First-principles data

## In$_{2}$GaAlO$_{6}$ (Cm, no. 8), +2.25% shear strain between [100] and [010]
PBEsol results
calculated direct gap E$_{g}$,dir: 1.504 eV

## Na$_{3}$Y$_{3}$Se$_{5}$S (Cm, no. 8), at 4 GPa
rSCAN results
calculated direct gap E$_{g}$,dir: 2.647 eV

## BaSrTi$_{2}$O$_{6}$ (Pm, no. 6)
PBE0 results
calculated direct gap E$_{g}$,dir: 4.898 eV
measured: BaSrTi2O6 (alloy, Pm-3m): smallest direct gap = 3.96 eV (film, optical transmittance)

## zinc-blende InP
GW (G0W0 from LDA) results
calculated direct gap E$_{g}$,dir: 1.164 eV
measured: band gap = 1.35 eV (300 K)

## In$_{2}$GaPAs$_{2}$ (P$\bar{4}$m2, no. 115), +2% biaxial strain in the (001) plane, other dimensions held
r²SCAN results
calculated direct gap E$_{g}$,dir: 0.349 eV

## HgZnSeTe (R3m, no. 160)
HSE06 results
calculated direct gap E$_{g}$,dir: 0.506 eV

## stishovite (SiO$_{2}$) (P4$_{2}$/mnm, no. 136), +3% uniaxial strain along [110]
PBEsol results
calculated direct gap E$_{g}$,dir: 5.036 eV
measured: unstrained SiO2 (P42/mnm): optical gap = 8.75 eV (single crystal, 290 K, optical absorption threshold)

## Sc3AlN4 (Cmmm)
GW (G0W0 from PBE) results
calculated direct gap E$_{g}$,dir: 0.984 eV